First-principles data

As measured, SrTiO3 (Pm-3m) has a volume of 11.85 Å³/atom (diffraction). We ran PBEsol on strontium titanium oxide (SrTiO3) [P4mm] and found that its volume is 12 Å³ per atom.

When CaSrTi2O6 [P4/mmm] is calculated with LDA, the volume is 11 Å³ per atom.

We ran MACE-MPA-0 (machine-learned potential) on BePr3PSe4 [P-43m] (at p = 2 GPa) and found that its volume is 27 Å³ per atom.

In experiments on KH (Fm-3m), the volume is 23.15 Å³/atom (diffraction). We ran PBE on potassium hydride (KH) [Fm-3m] and found that its volume is 23 Å³ per atom.

We ran LDA on NaTlCl3 [Fm-3m] and found that its volume is 31 Å³ per atom.

When Bi2FeAlO6 [P4/mmm] (at p = 6 GPa) is calculated with PBE, the volume is 11 Å³ per atom.

When HfO2 (Fm-3m) is measured, the volume is 11.15 Å³/atom (diffraction). We ran PBEsol on cubic HfO2 [Fm-3m] and found that its volume is 11 Å³ per atom.

We ran AM05 on SbO [Pm-3m] and found that its volume is 17 Å³ per atom.

We ran PBEsol on Mg3Zn2CdS3Se3 [P31m] (uniaxial strain ∥ [0001]: -2.4%) and found that its volume is 23 Å³ per atom.

We ran r2SCAN on Hf2SnSiO8 [I-4m2] (uniaxial strain ∥ [110]: -1.2%) and found that its volume is 12 Å³ per atom.

We ran r2SCAN on SnSi3Ge4 [Cm] and found that its volume is 23 Å³ per atom.

When L12 Fe3Ni is calculated with MACE-MPA-0 (machine-learned potential), the volume is 12 Å³ per atom.